Simulation summary

Calculations on the tungsten molybdenum carbide W$_5$Mo$_2$C$_7$ (space group Cm, monoclinic) (uniaxially strained by +3.6% along [001], zero transverse strain) with vdW-DF-cx yield a calculated VBM–CBM gap of 0.00 eV.
With DFT (r2SCAN), we obtain for Pb2HfSnO6 (space group Pmm2) (+1% biaxial strain in the (010) plane) an average volume per atom of 14.2 Å³ per atom.
With GFN1-xTB (tight binding), we obtain for CaF2-type nickel disilicide (+3% biaxial strain parallel to (001)) (remark: without LO-TO splitting) a maximum zone-center phonon frequency (no LO-TO splitting) of 267 cm-1.
With MACE-MPA-0 (machine-learned potential), we obtain for Mg3Cd3Zn2O8 (space group Pmm2) a lowest zone-center optical phonon frequency (negative if imaginary) of -119.0 cm-1.
Calculations on a 2D form of ordered GeAs$_{0.5}$P$_{0.5}$ (biaxial strain ε$_∥$ = +4.5%) with DFT (PBE) (remark: doubtful) yield an IP of 5.32 eV.
Calculations on PtCu$_3$Al$_8$ intermetallic (space group C222, orthorhombic) with PET-OMat-S (machine-learned potential) yield a formation energy from the elements of -0.28 eV atom⁻¹.
Measurements on InAs (F-43m) find a volume of 27.79 Å³/atom (diffraction). Calculations on wurtzite InAs (space group P63mc) with PBEsol+D3(BJ) yield an average volume per atom of 27.3 Å³ per atom.
With rVV10, we obtain for the tin zinc selenide SnZnSe$_2$ (space group P-6m2, hexagonal) (remark: doubtful: the gap is so narrow that the bands may be inverted) an electron effective mass of 0.44 m_0.
With GW (G0W0 from PBE), we obtain for tetragonal lead(II) titanate (uniaxially strained by -2.25% along [001]) a calculated VBM–CBM gap of 3.53 eV.
With HSE06@PBE, we obtain for aluminum orthotantalate (space group P2/c, monoclinic) a calculated lowest direct bandgap of 5.801 eV.
With DFT (LDA), we obtain for the bismuth aluminum oxide Bi$_3$AlO$_6$ (space group R3, rhombohedral) a calculated VBM–CBM gap of 2.11 eV.
With rigid-ion Morse (force field), we obtain for ordered Sn$_{0.5}$Si$_{0.5}$O$_2$ (space group P2, monoclinic) (+1.6% biaxial strain parallel to (100)) an E$_{strain}$ of 1.380 meV/atom and an avg. in-plane stress (+ = tension) of 0.965 GPa.
With PET-OMAD-S (machine-learned potential), we obtain for LaCu2Si2 (space group I4/mmm) (+3% uniaxial strain along [110]) an E$_{strain}$ of 5.951 meV/atom and a uniaxial tensile stress (negative in compression) of 3.771 GPa.
With PBE+U, we obtain for the calcium iron nickel oxide Ca$_4$Fe$_7$Ni$_2$O$_{17}$ (space group P1, triclinic) a formation energy from the elements of -2.08 eV atom⁻¹.
In experiments on MgSiN2 (wurtzite-derived orthorhombic, Pna21), the highest zone-centre phonon is 1026 cm⁻¹ (powder, Raman). Calculations on magnesium silicon nitride (space group R3m, rhombohedral) with DFT (r2SCAN) (remark: without LO-TO splitting) yield a maximum zone-center phonon frequency (no LO-TO splitting) of 1064 cm-1.
With DFT (PBEsol), we obtain for ordered Hf$_{0.25}$Zr$_{0.75}$O$_2$ (space group Amm2, orthorhombic) an average volume per atom of 11.0 Å³ per atom.
With DFT (PBE), we obtain for SnSi5C6 (space group P3m1) (+1.5% uniaxial strain along [11-20]) an orientationally averaged effective hole mass (harmonic average) of 0.619 m_0.
Calculations on a sheet of VSnSe4 (+0.5% uniaxial strain in its plane, at right angles to a shortest lattice vector) with DFT (PBEsol) yield a D(E) averaged from about 0.2 eV below to about 0.2 eV above E$_F$ of 0.470 states/eV per atom, an E$_{strain}$ of 0.143 meV/atom and a 2D uniaxial stress σ (positive in tension) of 0.320 N/m.
Calculations on Nb$_2$CN (space group Pmmm, orthorhombic) (Pmmm ordering) with DFT (r2SCAN) (remark: doubtful) yield a D(E) averaged from about 0.4 eV below to about 0.4 eV above E$_F$ of 0.434 states/eV per atom.
With PBE+D3(BJ), we obtain for SnTiSSe$_3$ (space group P3m1, trigonal) a formation energy from the elements of -0.76 eV atom⁻¹.
Calculations on the tantalum molybdenum selenide TaMoSe$_4$ (space group P-6m2, hexagonal) with PBE+D3(BJ) (remark: without LO-TO splitting) yield a maximum zone-center phonon frequency (no LO-TO splitting) of 335 cm-1.
Calculations on Nb3TaSi8 (space group C222) with PET-OMat-S (machine-learned potential) yield an average volume per atom of 14.8 Å³ per atom.
With SevenNet-0 (machine-learned potential), we obtain for HfVO4 (space group Pc) a bulk modulus K of 189 GPa.
Measurements on CaAl2Ge2 (P-3m1) find a = 4.175, c = 7.173 Å (powder, X-ray diffraction). Calculations on the calcium aluminum germanide CaAl$_2$Ge$_2$ (space group P-3m1, trigonal) with DFT (PBEsol) yield a D$_{calc}$ of 3.732 g/cm3, an avg. NN distance r$_{NN}$ of 2.636 angstrom, a cell parameter a of 4.176 angstrom, a c-axis lattice parameter of 7.050 angstrom and a Ca-site bond length averaged over the 6 nearest neighbours of 3.014 angstrom.